DFT results

formula  symmetry  system  measured  method  remark  result
CdInPS  R3m  -  -  PBEsol  -  bulk modulus 64 GPa
LiTaPtZn  F-43m  -  -  LDA  -  hole mass (harmonic mean over directions) 0.279 m_e; shear modulus (Hill average) 81.87 GPa; Young's modulus (Hill average) 214.1 GPa; elastic constant C11 235.7 GPa; elastic constant C12 160.5 GPa
Rb2LiAlH6  Fm-3m  -  -  PBEsol  -  density 2.764 g/cm³; mean distance to the nearest neighbour 2.042 Å; lattice constant a 7.973 Å; mean distance from the Al site to its 4 nearest neighbours 1.797 Å
CaCu2Si2  I4/mmm  under 16 GPa pressure  -  PBEsol  -  density of states within about 0.2 eV of the Fermi level 0.284 states/eV per atom
MgZn5S6  C222  -3% uniaxial strain along [001]  -  GW (G₀W₀@PBEsol)  -  theoretical band gap 3.40 eV
NaPbCoH6  F-43m  -  -  MACE-MPA-0 (machine-learned potential)  -  lowest optical phonon at the zone centre (negative if imaginary) 76.47 cm⁻¹
Mo2InGaO8  Imm2  under 7.5 GPa pressure  -  MN15-L  -  net moment 0.17 μB per atom
Co3Si  P6_3/mmc  +3% [1-100] uniaxial strain  -  r²SCAN+rVV10  -  volume 10.2 Å³ per atom
TlCdCrCl6  P312  -  -  sX-LDA  -  largest spin moment on one atom 3.255 μB
CoAgCu6  P2/m  -  -  EAM (force field)  without LO-TO splitting  top optical phonon 272 cm⁻¹
UCu2Si2  I4/mmm  -  saturation moment per atom = 0.31 μB (single crystal, 4.2 K, magnetisation)  optB88-vdW  -  net moment 0.00 μB per atom
C2N4O4S3  C2/c  under 4.5 GPa pressure  -  PET-OMAD-S+D3(BJ) (machine-learned potential)  without LO-TO splitting  top optical phonon 1546 cm⁻¹
Hg3Zn5S6Te2  P3m1  -0.5% uniaxial strain along [0001]  -  MACE-MPA-0 (machine-learned potential)  -  energy relative to the unstrained cell 0.154 meV/atom; uniaxial stress, positive in tension -0.391 GPa
GdTiO3  P6_3/mmc  -  -  HSE06  -  largest spin moment on one atom 6.835 μB
Ba4Bi2S  I4/mmm  under 1.5 GPa pressure  -  HSE06  -  theoretical smallest direct gap 1.097 eV; hole mass (harmonic mean over directions) 0.498 m_e
Ru2As2TeSe  P-1  in the Fe2As2TeSe lattice  -  revM11  -  theoretical smallest direct gap 6.611 eV
Ba2ZnF6  I4/mmm  -2% equibiaxial strain in (110)  -  PBEsol  -  mean electron mass 0.56 electron masses
CsRb2CdF5  Immm  -  -  PET-MAD-S 1.6 (machine-learned potential)  -  volume 20.8 Å³ per atom
Zr3TiC2Sn2  P3m1  +1.2% [11-20] uniaxial strain  -  r²SCAN+SOC  -  density of states within about 0.2 eV of the Fermi level 0.413 states/eV per atom
BiGaN2  P3m1  at 3 GPa  -  r2SCAN  -  lattice constant a 3.313 Å; lattice constant c 6.507 Å; density 8.234 g/cm³; mean distance to the nearest neighbour 2.044 Å; mean distance from the Bi site to its 4 nearest neighbours 2.408 Å
Pd6CuAuIn2  P-1  +0.8% biaxial strain in the (001) plane  -  HSEsol+SOC  -  theoretical band gap 0.00 eV
TiNBr  R-3m  -0.75% equibiaxial strain in (0001)  -  evGW0@r²SCAN  -  theoretical smallest direct gap 2.507 eV
CuAl8  I4/mmm  in the NbAl8 lattice  -  PBEsol  -  density of states within about 0.2 eV of the Fermi level 0.347 states/eV per atom
chalcopyrite ZnSiAs2  I-42d  -1.2% biaxial strain in the (110) plane  unstrained ZnSiAs2 (I-42d): band gap = 1.7 eV  HSE06  -  theoretical band gap 1.69 eV
Hg4SrAs2  R-3m  -  -  PBEsol+D3(BJ)  -  density of states within about 0.2 eV of the Fermi level 0.313 states/eV per atom
Co2Pt  Cmcm  UUDD spin arrangement  -  mBEEF  -  theoretical band gap 0.00 eV
LaYMnRh2  Imm2  -  -  r2SCAN  -  net moment 0.83 μB per atom
Ir2Co7Ni  P3m1  at 10 GPa  -  PBEsol  -  volume 11.0 Å³ per atom
SrAg6Si2  P4/mmm  -  -  PET-OMAD-S (machine-learned potential)  -  bulk modulus 89 GPa
LaBaO2Br  I4mm  on the lattice of LaPbO2Br  -  RS-DDH  -  theoretical smallest direct gap 5.485 eV
ScRhIn5  P4/mmm  -  -  PBEsol  -  bulk modulus 84 GPa
Cu2GaAlO4  P-3m1  (0001) plane strained biaxially by +1.6%, remaining dimensions unchanged  -  r2SCAN  -  mean electron mass 0.55 electron masses